ε-InSe [P-6m2], -1% uniaxial strain along [0001]
functional: rev-vdW-DF2
remark: without LO-TO splitting
highest phonon wavenumber at q = 0 (without LO–TO splitting): 218 cm⁻¹
experiment: unstrained InSe (P-6m2): highest zone-centre phonon 226 cm⁻¹ (Raman scattering)

Pt3Ag2Cu [P-3m1]
functional: hybrid DFT (HSE06)
remark: without LO-TO splitting
highest phonon wavenumber at q = 0 (without LO–TO splitting): 229 cm⁻¹

Ti2RhPtGa2 [P-6m2], +2.4% isotropic strain within the (0001) plane
functional: hybrid DFT (HSE06)
remark: without LO-TO splitting
highest phonon wavenumber at q = 0 (without LO–TO splitting): 310 cm⁻¹

Mg6GeO8 [Fm-3m]
functional: DFT (PBEsol)
remark: without LO-TO splitting
highest phonon wavenumber at q = 0 (without LO–TO splitting): 602 cm⁻¹

VBiO5 [C2/c], (001) in-plane biaxial strain of +1.5%, no out-of-plane cell relaxation
functional: DFT (PBEsol)
remark: without LO-TO splitting
highest phonon wavenumber at q = 0 (without LO–TO splitting): 872 cm⁻¹

Rb2PoI6 [I4/m]
functional: hybrid DFT (HSE06)
remark: without LO-TO splitting
highest phonon wavenumber at q = 0 (without LO–TO splitting): 137 cm⁻¹

LaRhP [I41md]
functional: PET-OMat-S (machine-learned potential)
remark: without LO-TO splitting
highest phonon wavenumber at q = 0 (without LO–TO splitting): 313 cm⁻¹

α-BeO, uniaxial ε_[1-100] = +2%, ε_⊥ = 0
functional: SG4
remark: without LO-TO splitting
highest phonon wavenumber at q = 0 (without LO–TO splitting): 855 cm⁻¹
experiment: unstrained BeO (bromellite, P63mc): highest zone-centre phonon 1097 cm⁻¹ (Raman)

SnGeSe4 [C2/m], -1.5% isotropic strain within the (100) plane
functional: BEEF-vdW
remark: without LO-TO splitting
highest phonon wavenumber at q = 0 (without LO–TO splitting): 266 cm⁻¹

ThTeF2 [Pmmn], uniaxial ε_[001] = -2.4%, ε_⊥ = 0
functional: PET-OMat-S (machine-learned potential)
remark: without LO-TO splitting
highest phonon wavenumber at q = 0 (without LO–TO splitting): 373 cm⁻¹

Ti2Bi5Se12 [C2/m]
functional: DFT (PBEsol)
remark: without LO-TO splitting
highest phonon wavenumber at q = 0 (without LO–TO splitting): 265 cm⁻¹

M-type LuTaO4 [C2/c]
functional: DFT (PBEsol)
remark: without LO-TO splitting
highest phonon wavenumber at q = 0 (without LO–TO splitting): 808 cm⁻¹